Computed values

When PdNa2O2 (C2/m, #12) is calculated with r²SCAN+rVV10, the mean atomic volume is 12.7 Å³/atom.
When Ag5NdAs2 (P4/nmm, #129) is calculated with r²SCAN, the mean atomic volume is 19.5 Å³/atom.
When ScAlO6H6 (R-3, #148) is calculated with r²SCAN+rVV10, the mean atomic volume is 7.7 Å³/atom.
We ran r²SCAN on CsPCl6 (R-3m, #166) and found that its mean atomic volume is 28.8 Å³/atom.
When Zr2PTe2 (P-3m1) is calculated with r²SCAN+rVV10, the mean atomic volume is 25.6 Å³/atom.
We ran r²SCAN+rVV10 on Na2Rb4Cs3As3 (P-3m1, #164) and found that its mean atomic volume is 34.7 Å³/atom.
We ran r²SCAN on Rb2WO4 (C2/m) and found that its mean atomic volume is 20.4 Å³/atom. Experimentally, it has a volume of 20.38 Å³/atom (diffraction).
We ran r²SCAN+D4 on chlorine nitrate (P2_1, #4) and found that its mean atomic volume is 16.4 Å³/atom.
We ran r²SCAN+U on iron tetrafluoride (Cmcm, #63) and found that its mean atomic volume is 14.8 Å³/atom.
We ran HSEsol on PdK2Br2Cl4 (I4/mmm, #139) and found that its mean atomic volume is 26.8 Å³/atom.
When CrTlCs2Se3 (C2/m, #12) is calculated with PBE, the mean atomic volume is 43.4 Å³/atom.
When Co6Fe6Sc (Immm, #71) is calculated with r²SCAN, the mean atomic volume is 12.3 Å³/atom.
We ran r²SCAN on Ti2CrLiO6 (R3, #146) and found that its mean atomic volume is 9.9 Å³/atom.
We ran r²SCAN on NbLi3Te4 (P-43m, #215) and found that its mean atomic volume is 36.5 Å³/atom.
We ran r²SCAN+rVV10 on AgI2Cl (Cm) and found that its mean atomic volume is 31.8 Å³/atom.
When RuV4C3 (R-3m, #166) is calculated with r²SCAN, the mean atomic volume is 10.1 Å³/atom.
We ran PBE on Be2B2O5 (C2/c, #15) and found that its mean atomic volume is 10.0 Å³/atom.
We ran r²SCAN on Ga4V2Sc (I4/mmm, #139) and found that its mean atomic volume is 15.3 Å³/atom.
We ran HSE06 on barium pyrosulfate (P1, #1) and found that its mean atomic volume is 19.2 Å³/atom.
When Ni4CoLaH6 (P3m1, #156) is calculated with r²SCAN, the mean atomic volume is 8.7 Å³/atom.
We ran r²SCAN on CsH (P63/mmc) and found that its mean atomic volume is 39.2 Å³/atom. Experimentally, CsH (Fm-3m) has a volume of 32.40 Å³/atom (diffraction).
When MnMoO5P (C2/c, #15) is calculated with r²SCAN+U, the mean atomic volume is 12.3 Å³/atom.
When boron phosphide (P-3m1, #164) is calculated with r²SCAN, the mean atomic volume is 11.7 Å³/atom. In the lab, BP (F-43m) shows a volume of 11.77 Å³/atom (diffraction).
When Tb3Ga2 (I4/mcm) is calculated with r²SCAN, the mean atomic volume is 25.2 Å³/atom.